Computed values

SrMg5In2 (Immm, orthorhombic)
functional: r²SCAN+rVV10
average volume per atom: 26.4 Å^3/atom

Y7HfPd8Bi8 (F-43m)
functional: DFT-r2SCAN
average volume per atom: 24.6 Å^3/atom

Tb2CrSbO7 (Imma, orthorhombic)
functional: r²SCAN+U
average volume per atom: 12.1 Å^3/atom

Eu3GeO (Imma, orthorhombic)
functional: DFT-r2SCAN
average volume per atom: 23.7 Å^3/atom

NiO(OH) (nickel oxyhydroxide) (Cm, monoclinic)
functional: r²SCAN+U
average volume per atom: 8.2 Å^3/atom

Gd2MgIr2 (Immm, orthorhombic)
functional: DFT-r2SCAN
average volume per atom: 21.2 Å^3/atom

Ca7CuV8O16 (C2/m, monoclinic)
functional: r²SCAN+U
average volume per atom: 11.4 Å^3/atom

Hf6Ni16Ge7 (Fm-3m)
functional: DFT-r2SCAN
average volume per atom: 13.1 Å^3/atom

GaSbSe3 (Cmc21, orthorhombic)
functional: r²SCAN+rVV10
average volume per atom: 27.5 Å^3/atom

Nd3Sb2Se (Immm, orthorhombic)
functional: r²SCAN+rVV10
average volume per atom: 30.4 Å^3/atom

Ba2ZnO3 (C2/c)
functional: r²SCAN+rVV10
average volume per atom: 17.1 Å^3/atom
expt.: volume 17.36 Å³/atom (diffraction)

Ir2SbO6 (C2/m)
functional: r²SCAN+rVV10
average volume per atom: 10.8 Å^3/atom

HfHg7As16 (P1, triclinic)
functional: r²SCAN+rVV10
average volume per atom: 24.1 Å^3/atom

La3CrTi3O12 (Pm, monoclinic)
functional: r²SCAN+U
average volume per atom: 12.3 Å^3/atom

YNi6Ge4 (R-3m, rhombohedral)
functional: DFT-r2SCAN
average volume per atom: 13.3 Å^3/atom

ZrO2 (zirconia) (Pca21, orthorhombic)
functional: DFT-HSE06
average volume per atom: 11.3 Å^3/atom
expt.: volume 11.28 Å³/atom (diffraction)

La3Te2S (P-3m1, trigonal)
functional: DFT-r2SCAN
average volume per atom: 31.1 Å^3/atom

chalcopyrite lithium indium telluride
functional: DFT-r2SCAN
average volume per atom: 33.8 Å^3/atom

Sr11CdV24O72 (Pm, monoclinic)
functional: DFT-r2SCAN
average volume per atom: 12.4 Å^3/atom

Ca7Cd(O2)8 (P1, triclinic)
functional: r²SCAN0
average volume per atom: 12.2 Å^3/atom

CrB-type zirconium monosilicide
functional: DFT-r2SCAN
average volume per atom: 17.6 Å^3/atom
expt.: volume 17.49 Å³/atom (diffraction)

YMnGa (Pnma, orthorhombic)
functional: DFT-r2SCAN
average volume per atom: 20.5 Å^3/atom

Nb3SiTe6 (Pnma)
functional: r²SCAN+rVV10
average volume per atom: 26.1 Å^3/atom
expt.: volume 25.47 Å³/atom (diffraction)

CoSn2 (cobalt distannide) (C2/m, monoclinic)
functional: DFT-r2SCAN
average volume per atom: 21.5 Å^3/atom
expt.: CoSn2 (I4/mcm): volume 18.42 Å³/atom (diffraction)